Computed values

InScN2 in P4/mmm, +1% uniaxial strain along [110] | r²SCAN | electron band mass 0.13 mₑ
diplatinum silicide (Pt2Si) in Pnma | MACE-MPA-0 (machine-learned potential) | V/N 15.0 Å³ per atom [experimental value: Pt2Si (I4/mmm): volume 15.49 Å³/atom (diffraction)]
Hf2NbVN4 in C2/m | SevenNet-l3i5 (machine-learned potential) | Voigt–Reuss–Hill shear modulus 108.9 GPa | E_VRH 284.7 GPa | Poisson's ratio (Voigt–Reuss–Hill average) 0.307 | vL (polycrystal) 6.062 km/s | aggregate shear-wave velocity VS 3.196 km/s | ΘD (elastic) 480.7 K
Hf3N2O3 in Cmcm, +1.5% uniaxial strain along [001] | GGA-PBEsol | calculated smallest direct gap 3.448 eV
zinc sulfide (ZnS) in P63mc, +1.12% shear strain between [1-100] and [0001] | GGA-PBE | nearest-neighbor distance averaged over all atoms 2.354 Å | shortest center-to-vertex distance in the S coordination polyhedron 2.353 Å | maximum distance from S to its first-shell neighbors 2.360 Å
B2 MnNi, on the lattice of NiAl | GGA-PBE | magnetic moment 2.19 μ_B/atom
rubidium aluminate (RbAlO2) in Fd-3m, +1.6% biaxial strain in the (111) plane | GGA-PBE (remark: doubtful) | hole effective mass (harmonic mean over directions) 1.549 mₑ
PrNi9Tl2 in R-3m | GGA-PBE | a-axis length 5.020 Å | cell length c 23.70 Å
Sr3ReH7 in P63/mmc, -1.5% uniaxial strain along [0001] | HSE06@PBE | calculated bandgap energy 1.79 eV
Ga2Se2Te, two-dimensional crystal | MS2 (remark: doubtful) | vacuum work function 5.44 eV
L11 CuPt in R-3m, at 12 GPa | PET-OMAD-S (machine-learned potential) | ΔH relative to the CsCl structure type -56.57 meV atom⁻¹
Cs2NaAlF6 in Fm-3m, on the lattice of Cs2NaFeF6 | DFT-LDA | electron band mass 0.45 mₑ